Computed values

We ran GGA-PBEsol on Ba3SrMo4O16 (P1) (-0.75% biaxial strain in the (010) plane) and found that its mean atomic volume is 15.7 Å3/atom.

We ran r²SCAN on ordered Ta0.5Nb0.5C (P-6, no. 174) (+2.4% biaxial strain in the (0001) plane) and found that its mean atomic volume is 12.5 Å3/atom.

We ran PET-OMAD-S (machine-learned potential) on ZrAgTeSe (R3m) (at 4 GPa) and found that its mean atomic volume is 21.7 Å3/atom.

When Co3MoRu3Ti (P4mm, no. 99) (at 2 GPa) is calculated with PET-MAD-S 1.6 (machine-learned potential), the mean atomic volume is 12.6 Å3/atom.

When Zn2Sc3AlO8 (R-3m) is calculated with GGA-PBEsol, the mean atomic volume is 11.2 Å3/atom.

We ran r²SCAN on C5GeSi5Sn (Cm, no. 8) (-2% biaxial strain in the (001) plane) and found that its mean atomic volume is 16.3 Å3/atom.

Measurements on unstrained Al4C3 (R-3m) find a volume of 11.42 Å³/atom (diffraction). When rhombohedral Al4C3 (+1.2% uniaxial strain along [1-100]) is calculated with MACE-MPA-0 (machine-learned potential), the mean atomic volume is 11.7 Å3/atom.

We ran SevenNet-l3i5 (machine-learned potential) on Co3Fe3Ni4Pd2 (Cm, no. 8) (+1.2% uniaxial strain along [100]) and found that its mean atomic volume is 11.6 Å3/atom.

Experiment gives BaClH (P4/nmm) a volume of 23.32 Å³/atom (diffraction). We ran GGA-PBEsol on BaClH (P6_3/mmc, no. 194) and found that its mean atomic volume is 22.2 Å3/atom.

Experimentally, CNb (Fm-3m) has a volume of 11.16 Å³/atom (diffraction). When rock salt CNb is calculated with rSCAN, the mean atomic volume is 11.4 Å3/atom.

We ran CHGNet 0.3.0 (machine-learned potential) on ordered Fe2Si0.25Ge0.75 (P-6m2, no. 187) (at 2.5 GPa) and found that its mean atomic volume is 11.6 Å3/atom.

We ran WC on zinc blende NRu and found that its mean atomic volume is 11.5 Å3/atom.

When Al4MgO8Zn (F-43m, no. 216) (at 5 GPa) is calculated with CHGNet 0.3.0 (machine-learned potential), the mean atomic volume is 9.5 Å3/atom.

We ran GGA-PBEsol on Ba2O9SrTi3 (P4mm, no. 99) (+2.4% biaxial strain in the (001) plane) and found that its mean atomic volume is 12.8 Å3/atom.

When Ni4AgCuSn2 (R-3m) (+0.8% biaxial strain in the (0001) plane) is calculated with PET-OMat-S (machine-learned potential), the mean atomic volume is 14.2 Å3/atom.

Experimentally, unstrained Sb (R-3m) has a volume of 30.20 Å³/atom (diffraction). When A7 Sb (+0.5% uniaxial strain along [11-20]) is calculated with GGA-PBEsol, the mean atomic volume is 29.6 Å3/atom.